Compound & Space group & Case & Theory & Result & experiment \\
\hline
monoclinic MgNb$_{2}$O$_{6}$ & No. 14 & - & GGA-PBEsol & computed largest eigenvalue gap in the neighborhood of the Fermi level 2.958 eV; computed electronic gap between occupied and empty levels 2.958 eV & MgNb2O6 (Pbcn): optical gap = 4.2 eV (single crystal, 15 K, optical absorption edge) \\
cubic AgAt & No. 216 & - & rev-vdW-DF2 & computed largest eigenvalue gap in the neighborhood of the Fermi level 0.432 eV; computed electronic gap between occupied and empty levels 0.432 eV & - \\
Ti2Pd2GaBi & I-42d & neutral Ti-on-Bi antisite, 24-atom cell & HSE & computed largest eigenvalue gap in the neighborhood of the Fermi level 0.477 eV; computed electronic gap between occupied and empty levels 0.000 eV & - \\
alpha-SnS & No. 62 & point defect Zn$_{\mathrm{Sn}}$, 1/16 substitution & HSE & computed largest eigenvalue gap in the neighborhood of the Fermi level 1.450 eV; computed electronic gap between occupied and empty levels 1.450 eV & undoped SnS (Pnma): band gap = 1.1 eV \\
arsenopyrite-type IrN$_{2}$ & - & point defect Nb$_{\mathrm{Ir}}$, with 12.5% niobium & evGW@r2SCAN & computed largest eigenvalue gap in the neighborhood of the Fermi level 0.718 eV; computed electronic gap between occupied and empty levels 0.718 eV & - \\
InSbO3 & R3m & Ge substituting for Sb, 1 in 7 & HSE & computed largest eigenvalue gap in the neighborhood of the Fermi level 2.286 eV; computed electronic gap between occupied and empty levels 2.286 eV; total spin magnetic moment of the cell 1 μ_B; largest on-site spin moment 0.156 μ_B & - \\
monoclinic ordered In$_{0.5}$Ga$_{0.5}$P$_{0.25}$As$_{0.75}$ & No. 6 & - & HSE & computed largest eigenvalue gap in the neighborhood of the Fermi level 0.919 eV; computed electronic gap between occupied and empty levels 0.919 eV & - \\
monoclinic ordered Sn$_{0.0625}$Si$_{0.9375}$ & No. 8 & - & HSE & computed largest eigenvalue gap in the neighborhood of the Fermi level 0.306 eV; computed electronic gap between occupied and empty levels 0.306 eV & - \\
hexagonal GeSb$_{4}$Te$_{7}$ & - & point defect Ir$_{\mathrm{Ge}}$, 1/4 substitution & r2SCAN+rVV10 & computed largest eigenvalue gap in the neighborhood of the Fermi level 0.282 eV; computed electronic gap between occupied and empty levels 0.000 eV & GeSb4Te7 (amorphous): optical gap = 0.5 eV (film, optical transmission) \\
3R-CuInO$_{2}$ & - & - & B3PW91 & computed largest eigenvalue gap in the neighborhood of the Fermi level 2.069 eV; computed electronic gap between occupied and empty levels 2.069 eV & - \\
wurtzite MgSe & No. 186 & point defect S$_{\mathrm{Se}}$, 1/18 substitution & WC & computed largest eigenvalue gap in the neighborhood of the Fermi level 2.733 eV; computed electronic gap between occupied and empty levels 2.733 eV & undoped MgSe (zinc blende, F-43m): band gap = 4.05 eV (300 K) \\
triclinic HgGa$_{2}$S$_{2}$Se$_{2}$ & No. 1 & point defect Al$_{\mathrm{Hg}}$, 1/5 substitution & HSE & computed largest eigenvalue gap in the neighborhood of the Fermi level 2.104 eV; computed electronic gap between occupied and empty levels 0.000 eV & - \\